Simulation summary

r2SCAN run on GaB2As3 (P3m1, No. 156), constrained to the AlB2As3 lattice finished: compression modulus = 104 GPa
PBEsol run on Mg2Zn2S3Se (P3m1, No. 156) finished: compression modulus = 63 GPa
PBEsol run on LiBiNb2O6 (P4/mmm) finished: electronic DOS in a window of about ±0.2 eV centered on the Fermi energy = 0.406 states/eV per atom
GFN1-xTB (tight binding) run on NbMoSe3S (P3m1, No. 156) (remark: without LO-TO splitting) finished: highest-frequency Γ mode without LO–TO splitting = 320 1/cm
PBEsol run on Sr2RhO4 (I4/mmm) finished: atomic volume = 13.4 Å³/atom
HSE06 run on InGaPAs (R3m, No. 160) finished: computed minimum direct band gap = 0.867 eV
PBE+D3(BJ) run on SnMoS2Se2 (P3m1, No. 156), biaxially strained by -0.8% in the (0001) plane (remark: doubtful: the k-mesh, or the interpolation on it, may be too coarse) finished: atomic volume = 20.6 Å³/atom
LDA run on TiMo (Pm-3m, No. 221), constrained to the WMo lattice finished: electronic DOS in a window of about ±0.2 eV centered on the Fermi energy = 1.656 states/eV per atom, average vF = 4.333 10⁵ m/s
PBEsol run on Mg3O2Se (P-3m1, No. 164) finished: E_form = -1.95 eV per atom
LDA run on MgCd3O4 (P3m1, No. 156), uniaxial strain ∥ [0001]: -0.5% finished: atomic volume = 14.7 Å³/atom
PBEsol+D3(BJ) run on LiC (Immm, No. 71) finished: hole eff. mass (directional harmonic avg.) = 1.596 m_0
HSE06 run on Rh2O3 (R-3c) finished: computed energy band gap = 2.49 eV [observed: band gap 1.4 eV (I)]
PBE run on Pb2TeS (P4/mmm, No. 123), applied [110]–[001] shear of +3.6% (remark: without LO-TO splitting) finished: highest-frequency Γ mode without LO–TO splitting = 87 1/cm
GLLB-SC run on Hf2ZrSiO8 (Cm, No. 8) finished: computed minimum direct band gap = 6.685 eV
PBEsol run on Pt2NiCu3 (Cm, No. 8), biaxially strained by -1% in the (001) plane finished: length of lattice vector a = 13.13 angstrom, b = 2.640 angstrom, unit-cell parameter c = 4.462 angstrom, ρ = 14.32 g/cm^3, mean nearest-neighbour (NN) spacing = 2.520 angstrom, minimum distance from Ni to its nearest neighbors = 2.497 angstrom
PBEsol run on orthorhombic iron tetraboride, at p = 2.5 GPa finished: longest center-to-vertex distance in the Fe coordination polyhedron = 2.226 angstrom, ΔV/V = -0.851 %
PBEsol run on Zn2GaSi (Fm-3m, No. 225), at p = 12 GPa (remark: doubtful) finished: electronic DOS in a window of about ±0.2 eV centered on the Fermi energy = 0.411 states/eV per atom, average vF = 11.26 10⁵ m/s
SCAN run on HfNiSi4 (R-3m, No. 166) finished: electronic DOS in a window of about ±0.2 eV centered on the Fermi energy = 0.304 states/eV per atom
PBEsol run on Ta3W3C4 (P3m1, No. 156) (remark: doubtful: it includes the strain energy of another functional's geometry) finished: E_form = -0.28 eV per atom
PBE run on thortveitite (scandium disilicate), biaxially strained by +1% in the (001) plane finished: length of lattice vector a = 6.626 angstrom, b = 8.673 angstrom, unit-cell parameter c = 4.697 angstrom, ρ = 3.262 g/cm^3, mean nearest-neighbour (NN) spacing = 1.728 angstrom, minimum distance from Sc to its nearest neighbors = 2.112 angstrom [observed: Sc2Si2O7 (C2/m): a = 6.505, b = 8.501, c = 4.68 Å (295 K, powder X-ray diffraction, on the paper's own axes); unstrained Sc2Si2O7 (thortveitite, C2/m): density 3.3 g/cm³]
PBE run on CsH2SbO4 (P21), -2.25% biaxial strain in the (001) plane finished: atomic volume = 18.2 Å³/atom
PET-MAD-S 1.6 (machine-learned potential) run on AuCuSn2 (P-3m1, No. 164), biaxially strained by -0.8% in the (0001) plane finished: strain energy Es = 1.174 meV/atom, mean in-plane normal stress in the tension-positive convention = -1.140 GPa
PBEsol run on Zr3TiO8 (Amm2, No. 38), at p = 4 GPa finished: electron band mass = 1.21 m_0
LDA run on hexagonal tungsten carbide (P-6m2, No. 187), biaxially strained by -1.5% in the (0001) plane finished: electronic DOS in a window of about ±0.2 eV centered on the Fermi energy = 0.137 states/eV per atom
PBEsol run on Ag2ZnC4N4S4 (C2/c, No. 15) finished: length of lattice vector a = 19.47 angstrom, b = 7.781 angstrom, unit-cell parameter c = 7.977 angstrom, ρ = 2.833 g/cm^3, mean nearest-neighbour (NN) spacing = 1.527 angstrom, conventional unit-cell parameter β = 95.11 deg
PET-OMat-S (machine-learned potential) run on ZrNbCu2 (Pmma, No. 51) finished: E_form = 0.02 eV per atom
PBE run on InGaO3 (R32, No. 155), applied [0001]–[1-100] shear of +4.5% finished: strain energy Es = 4.320 meV/atom, shear component of the stress tensor = 2.659 GPa
PBEsol run on fcc lead finished: electronic DOS in a window of about ±0.2 eV centered on the Fermi energy = 0.492 states/eV per atom, average vF = 14.34 10⁵ m/s, Voigt–Reuss–Hill shear modulus = 12.30 GPa, modulus of elasticity (Hill average) = 34.00 GPa, single-crystal elastic constant C11 = 55.99 GPa, single-crystal elastic constant C12 = 44.12 GPa [observed: shear modulus 5.5 GPa (fcc), Young's modulus 16 GPa, C11 49.66 GPa (fcc, single crystal, 296 K, adiabatic), C12 42.3 GPa (at room temperature, on a single crystal)]
PBE run on Sr2HfTiO6 (P4/m, No. 83), biaxially strained by +1.5% in the (001) plane finished: lattice strain Δd/d0 of the (001) planes = -0.872 %
MACE-MPA-0 (machine-learned potential) run on CaPbHf2O6 (P4/mmm, No. 123) finished: Voigt–Reuss–Hill shear modulus = 83.45 GPa, modulus of elasticity (Hill average) = 215.1 GPa, single-crystal elastic constant C11 = 332.9 GPa, single-crystal elastic constant C12 = 92.91 GPa, single-crystal elastic constant C13 = 87.71 GPa, single-crystal elastic constant C33 = 325.6 GPa
PBEsol run on TaW4C5 (P-6m2, No. 187), biaxially strained by +3% in the (0001) plane finished: electronic DOS in a window of about ±0.2 eV centered on the Fermi energy = 0.277 states/eV per atom, strain energy Es = 46.89 meV/atom, mean in-plane normal stress in the tension-positive convention = 22.65 GPa
TPSS run on cubic lead zirconate finished: atomic volume = 14.4 Å³/atom [observed: PbZrO3 (Pbam): volume 14.27 Å³/atom (100 K, diffraction)]